First-principles data

| Formula | Symmetry | observed | Method | Remark | Result |
|---|---|---|---|---|---|
| magnesium bromide | P-3m1 | a = 3.82 Å (CdI2 type) | HSE | - | a-axis lattice constant 3.853 angstrom; unit-cell edge length c 7.207 angstrom |
| Rh1 Sn2 | I4/mcm | a = 6.4, c = 5.64 Å (C16, above 500 C form) | r²SCAN | - | a-axis lattice constant 6.436 angstrom; unit-cell edge length c 5.724 angstrom |
| Heusler Ni2NbSn | - | a = 6.157 Å (experimental value quoted from Waki et al.) | vdW-DF3-opt2 | - | a-axis lattice constant 6.157 angstrom |
| γ-silicon nitride | - | a = 7.738 Å (spinel-type high-pressure modification) | PBE+D3 | - | a-axis lattice constant 7.736 angstrom |
| triclinic CuWO4 | P-1 | a = 4.709, b = 5.845, c = 4.884 Å (triclinic cuproscheelite, powder x-ray diffraction, on the paper's own axes) | r²SCAN | in a magnetic state that probably isn't this functional's lowest, since another run in it finds one of lower formation energy | a-axis lattice constant 4.707 angstrom; unit-cell parameter b 4.886 angstrom; unit-cell edge length c 5.895 angstrom; α 87.59 °; lattice angle β 81.97 °; unit-cell parameter γ 86.80 ° |
| barium orthotitanate | P21/c | - | vdW-DF3-opt2 | - | a-axis lattice constant 6.120 angstrom; unit-cell parameter b 7.657 angstrom; unit-cell edge length c 11.813 angstrom; lattice angle β 117.43 ° |
| Cr1 Na1 O6 Si2 | C2/c | a = 9.572, b = 8.709, c = 5.268 Å (single crystal, single-crystal X-ray diffraction, on the paper's own axes) | HSE06+D3 | - | a-axis lattice constant 9.520 angstrom; unit-cell parameter b 8.642 angstrom; unit-cell edge length c 5.243 angstrom; lattice angle β 107.62 ° |
| monoclinic CuF2 | P21/c | a = 3.294, b = 4.568, c = 5.358 Å (4.2 K, neutron powder diffraction, on the paper's own axes) | PBE0 | - | a-axis lattice constant 3.366 angstrom; unit-cell parameter b 4.568 angstrom; unit-cell edge length c 5.334 angstrom; lattice angle β 120.44 ° |
| tetragonal CsPb2Br5 | - | a = 8.476, c = 15.197 Å (powder XRD) | vdW-DF2 | - | a-axis lattice constant 8.835 angstrom; unit-cell edge length c 15.433 angstrom |
| cesium triborate | P212121 | a = 6.213, b = 8.521, c = 9.17 Å (diffraction, on the paper's own axes) | optB88-vdW | - | a-axis lattice constant 6.191 angstrom; unit-cell parameter b 8.524 angstrom; unit-cell edge length c 9.172 angstrom |
| austenitic Ni2MnGa | - | a = 5.83 Å (L2_1 Heusler) | r2SCAN+D3 | - | a-axis lattice constant 5.739 angstrom |
| O1 S6 Sn2 Sr2 Zn1 | P-421m | a = 9.664, c = 6.33 Å (tetragonal) | PBE+D3 | - | a-axis lattice constant 9.644 angstrom; unit-cell edge length c 6.311 angstrom |